GaInLi₂Se₄ in I4̄, pressure: 4.5 GPa by SevenNet-0+D3(BJ) (machine-learned potential) -> average volume per atom 22 Å^3/atom
Au₂AsPO₈ in C2 by WC (remark: doubtful: it relaxed to a cell whose proportions differ from the given one's by over 8%) -> average volume per atom 15 Å^3/atom
TlCs₃F₄ in R3m, ε_biax = +1% in the (0001) plane by PET-MAD-S 1.6 (machine-learned potential) -> average volume per atom 27 Å^3/atom
Ag₃Cu₂ in Immm by PBEsol -> average volume per atom 15 Å^3/atom
ZrHfCa₂As₄ in P2/m by r²SCAN -> average volume per atom 23 Å^3/atom
L12 GaNi₃ by HSE06 (remark: doubtful) -> average volume per atom 11 Å^3/atom
OsRbCsO₂F₄ in Cm by r²SCAN -> average volume per atom 18 Å^3/atom
ThNa₂K₂S₄ in C2/m by SevenNet-l3i5 (machine-learned potential) -> average volume per atom 31 Å^3/atom
In₄CuAu in I422 by r²SCAN -> average volume per atom 21 Å^3/atom
Cd₄ZnS₂Se₃ in R3m, ε_biax = +2% in the (0001) plane by Stillinger-Weber (force field) -> average volume per atom 26 Å^3/atom
LaSe2 in Immm by vdW-DF3-opt2 -> average volume per atom 29 Å^3/atom
MoVN in P3m1 by r²SCAN -> average volume per atom 11 Å^3/atom
AsNS2F6 in C2/m, at 1 GPa by HSE06+D3(BJ) -> average volume per atom 15 Å^3/atom
Au₅LaF₈ in I4̄m2 by PET-MAD-S 1.6 (machine-learned potential) -> average volume per atom 18 Å^3/atom
SrHfSe₃ (strontium hafnium selenide) in P1̄ by optPBE-vdW -> average volume per atom 29 Å^3/atom
YCu3Al2 in P6/mmm by HSE06 -> average volume per atom 16 Å^3/atom
ZrNiCu₂O₄ in P2/m by revPBE0 -> average volume per atom 13 Å^3/atom
cubic antiperovskite Sr3GeO in Pm-3m by SOGGA -> average volume per atom 25 Å^3/atom [experiment: Sr3GeO (Pnma): volume 25.73 Å³/atom (diffraction)]
SiGeS2Se2 in P-3m1 by r²SCAN+rVV10 -> average volume per atom 21 Å^3/atom
TaRu5 in Cmmm by PET-OMat-S (machine-learned potential) -> average volume per atom 15 Å^3/atom
Ti₂MoHfN₄ in Pmm2 by r²SCAN+D3(BJ)+SOC -> average volume per atom 10 Å^3/atom
LiBSiS₄ in I4̄ by PBEsol -> average volume per atom 18 Å^3/atom
Ru₄NbTi₃ in Pmmm by r²SCAN+SOC -> average volume per atom 15 Å^3/atom
Ga₂Se₂Te in Immm by HISS -> average volume per atom 25 Å^3/atom [experiment: Ga2Se2Te (I41md): volume 28.26 Å³/atom (diffraction)]